1. orthorhombic Sr₄Ba₃O₇ (space group Immm, no. 71): DD-r2SCANH with spin-orbit coupling calculated E_gap 5.0 eV
2. orthorhombic PtRb₂As₂ (space group Pnma, no. 62): HSE06 hybrid DFT calculated E_gap 1.7 eV
3. hexagonal LaTlSe₂ (space group P6₃/mmc, no. 194): HSEsol V/N 31 Å³ per atom
4. NaPrTiO4 (space group Pmc21): HSE06 hybrid DFT (remark: 4f levels left out) calculated E_gap 4.3 eV
5. monoclinic Fe₃Ni₂F₁₀ (space group C2/m, no. 12): r2SCAN+U highest magnetic moment on any atom 3.47 Bohr magnetons, volume magnetization μ0M 0.51 T, energy change from FM to the most stable non-FM ordering -14 meV per magnetic atom
6. hexagonal Nb₃NaSe₆ (space group P6̄2m, no. 189): r2SCAN+rVV10 V/N 25 Å³ per atom
7. monoclinic Yb₂GeS₄ (space group P2₁/m, no. 11): HSE06 hybrid DFT calculated E_gap 1.8 eV
8. monoclinic GeAs (germanium monoarsenide) (space group C2, no. 5): r2SCAN+D4 crystallographic density Dx 5.29 g/cc, energy relative to competing phases 119 meV per atom, DOS at the Fermi level 0.29 per eV per atom [measured: GeAs (tetragonal high-pressure phase (distorted NaCl), quenched, I4mm): density = 6.1 g/cm³ (X-ray density)]
9. orthorhombic Cs₂Li₂O₄H₂ (space group Immm, no. 71): HSE06 hybrid DFT calculated E_gap 4.0 eV
10. RbAgCrO4 (space group P1): r2SCAN meta-GGA total magnetic moment per atom 0.0 μB per atom
11. LaMgAg2 (space group Fm-3m): DFT (PBE) total magnetic moment per atom 0.0 μB per atom
12. hexagonal LaSI (lanthanum sulfoiodide) (space group P6₃mc, no. 186): r2SCAN+D4 crystallographic density Dx 4.66 g/cc, energy relative to competing phases 128 meV per atom [measured: LaSI (orthorhombic, Pbca): density = 5.18 g/cm³ (X-ray density)]
13. α′-digallium trisulfide (space group Cc, no. 9): HSE06 hybrid DFT calculated E_gap 3.0 eV [measured: band gap = 2.8 eV]
14. SCl3F3 (space group I-4): r2SCAN+D4 ΔHf -0.9 eV per atom
15. LiNiCuAl (space group F-43m): r2SCAN meta-GGA shear modulus μ 50 GPa, Young's modulus 131 GPa
16. cubic Tl₃TaSe₄ (thallium tantalum selenide) (space group I4̄3m, no. 217): DFT (PBE) ΔHf -0.6 eV per atom
17. TaC (space group P63/mmc), compare: structure: RPBE against the same structure RPBE energy relative to the lower-energy structure reported for its trial 49 meV per atom
18. trigonal CoLa₃O (space group P3̄m1, no. 164): r2SCAN meta-GGA total magnetic moment per atom 0.3 μB per atom
19. AgIn5Se8 (space group P-42m): r2SCAN meta-GGA calculated direct gap Eg^dir 0.78 eV [measured: band gap = 1.1 eV (polycrystal, UV-vis absorption edge)]
20. monoclinic HfLuO₂N (space group P2₁/m, no. 11): HSE06 hybrid DFT V/N 13 Å³ per atom
21. ZnSiSb2 (space group I-42d): r2SCAN meta-GGA V/N 27 Å³ per atom
22. tetragonal Cu₄La₃Ba₂O₁₁ (space group I4mm, no. 107): r2SCAN meta-GGA ΔHf -2.3 eV per atom
23. rock salt lanthanum monoselenide (space group Fm3̄m, no. 225), (100) surface plane: DFT (PBE) surface energy σ 0.5 J/m²
24. TlCdF3 (space group Pnma): r2SCAN+rVV10 total magnetic moment per atom 0.0 μB per atom
25. tetragonal CuOs₄Zr₅ (space group P4/nmm, no. 129): r2SCAN meta-GGA total magnetic moment per atom 0.0 μB per atom
26. orthorhombic HfLu₂O₄S (space group Cmc2₁, no. 36): r2SCAN meta-GGA ε_elec from r2SCAN 4.90
27. tetragonal AlAuO₂ (space group I4̄m2, no. 119): HSE06 hybrid DFT total magnetic moment per atom 0.0 μB per atom
28. Rb2Fe2O5 (space group C2/m): r2SCAN+U V/N 15 Å³ per atom
29. rhombohedral CrAlCl₆ (space group R3, no. 146): r2SCAN+U+rVV10 ΔHf -1.6 eV per atom
30. monoclinic TiCrCs₂Cl₆ (space group C2/m, no. 12): r2SCAN meta-GGA V/N 28 Å³ per atom
31. triclinic AlMnSb₂O₆ (space group P1, no. 1): r2SCAN+rVV10 (remark: the magnetic order is undecided) total magnetic moment per atom 0.4 μB per atom
32. monoclinic AlRbTe₂O₈ (space group C2/m, no. 12): DD-r2SCANH with spin-orbit coupling calculated E_gap 5.6 eV